With DFT-PBEsol, we obtain for TiS in P4/nmm an incompressibility of 102 GPa. Calculations on face-centered cubic Li with DFT-PBEsol yield an elastic constant C44 of 11.44 GPa, a polarization-averaged intraband plasma energy of 6.647 eV, a (ρλ)_avg over directions of 9.378 10⁻¹⁶ Ω m² and a VRH Poisson's ratio of 0.318. Measurements on Li (Im-3m) find a plasma energy of 6.4 eV (Drude fit to optical data) and a Poisson's ratio of 0.35 (298 K, Hill average of elastic constants measured by nanoindentation). With DFT (LDA), we obtain for BN in P-6m2, no. 187 (-4.5% biaxial strain in (0001), no Poisson relaxation) a calculated VBM–CBM gap of 4.39 eV. In the lab, unstrained BN (P-6m2) shows an optical gap of 6.04 eV (deep-UV cryogenic micro-photoluminescence of the exciton). Calculations on BeMoO4 in I-4, no. 82 with optB86b-vdW (remark: doubtful) yield a conduction-band effective mass of 3.68 mₑ.